silver mercury gallium sulfide AgHg2GaS4 (I-42m)
functional: HISS+SOC
theoretical band gap: 1.7 eV

MgAu3In2 (P-3m1)
functional: HSE
theoretical band gap: 0.0 eV

half-Heusler NbIrGe (F-43m), under uniaxial strain of +1.5% in the [111] direction
functional: GGA-PBEsol
theoretical band gap: 0.5 eV

MgGeZn3O5 (Imm2)
functional: SOGGA
theoretical band gap: 0.0 eV

Ni-Ga-Al-Tl compound Ni6Ga4AlTl (I4/mmm)
functional: HSE
theoretical band gap: 0.0 eV

BaCa3S4 (P4/mmm), at 2 GPa
functional: r²SCAN0
theoretical band gap: 4.0 eV

tungstenite (tungsten disulfide) (P63/mmc)
functional: optB88-vdW
theoretical band gap: 1.0 eV
measured: band gap 1.35 eV (indirect)

Nb-Cu compound Nb3Cu2 (I4/mmm), in the V3Cu2 lattice
functional: r²SCAN
theoretical band gap: 0.0 eV

Hf4PbSiAs6 (I-42m)
functional: r²SCAN
theoretical band gap: 0.0 eV

Ba-Zn-Cd-Sn compound Ba4ZnCd3Sn4 (Imm2)
functional: HISS
theoretical band gap: 0.0 eV

BaLa2SnO6 (R3)
functional: HSE
theoretical band gap: 4.8 eV

SrCaI2Br2 (P-1)
functional: HSE12
theoretical band gap: 4.6 eV

Ca5Se4Te (I4/m), -2% biaxial strain in the (001) plane
functional: HSE
theoretical band gap: 2.7 eV

Sc-Pt-Cd compound ScPt2Cd (Fmmm)
functional: r²SCAN
theoretical band gap: 0.0 eV

beryllium selenide (BeSe) (P42/mnm), under uniaxial strain of -2% in the [001] direction
functional: GGA-PBEsol
theoretical band gap: 2.7 eV
measured: unstrained BeSe (F-43m): band gap 4.0 eV

barium gallium silicide Ba2Ga3Si (P6/mmm)
functional: HSE
theoretical band gap: 0.0 eV

Zr-Ta-Au compound Zr2Ta2Au (I4/mmm)
functional: HSE
theoretical band gap: 0.0 eV

Mn-Co compound MnCo (Pmma)
functional: HSE12
theoretical band gap: 0.0 eV

lithium hexahydridoplatinate(IV) (Li2PtH6) (Fm-3m), ε_biax = +3.6% in the (001) plane, all other strains zero
functional: HSE
theoretical band gap: 4.0 eV

MgCd3S2Se2 (R3m)
functional: HSE
theoretical band gap: 1.8 eV

Rh2PdAl (I4/mmm)
functional: HSE
theoretical band gap: 0.0 eV

tantalum pentoxide (Ta2O5) (Cmmm), at 3 GPa
functional: DD-r²SCANH
theoretical band gap: 4.4 eV
measured: Ta2O5 (phase not stated) at ambient pressure: band gap 3.9 eV

titanium dioxide (TiO2) (Ibam)
functional: DD-r²SCANH
theoretical band gap: 6.7 eV
measured: TiO2 (TiO2(B)): band gap 3.0 eV (n-type)

ZnAsS3 (C2/m), (001) in-plane biaxial strain of +1.5%
functional: DD-r²SCANH
theoretical band gap: 2.9 eV

YNi2Si2 (I4/mmm), +2% biaxial strain in the (110) plane, other dimensions held
functional: HSE
theoretical band gap: 0.0 eV

zinc molybdenum nitride ZnMoN2 (P63/mmc), (10-10) in-plane biaxial strain of -0.75%
functional: HSE12s
theoretical band gap: 1.0 eV

Ga3AlSeTe3S2 (Cm)
functional: HISS
theoretical band gap: 0.9 eV

Y2Si3Ge (C2221)
functional: BEEF-vdW
theoretical band gap: 0.0 eV

titanium iridium germanide TiIrGe (P-6m2), under uniaxial strain of +1.5% in the [0001] direction
functional: optB88-vdW
theoretical band gap: 0.0 eV
measured: unstrained TiIrGe (Pnma): band gap 0 eV (a metal, no gap)

strontium calcium oxide SrCa3O4 (Pm-3m), (001) in-plane biaxial strain of +3%
functional: LDA
theoretical band gap: 3.0 eV

BaCaTe2 (P4/mmm)
functional: LDA+SOC
theoretical band gap: 1.1 eV

GeS2 (I-42d), -1.5% biaxial strain in the (001) plane
functional: HSE
theoretical band gap: 3.7 eV
measured: unstrained GeS2 (amorphous): optical gap 3.15 eV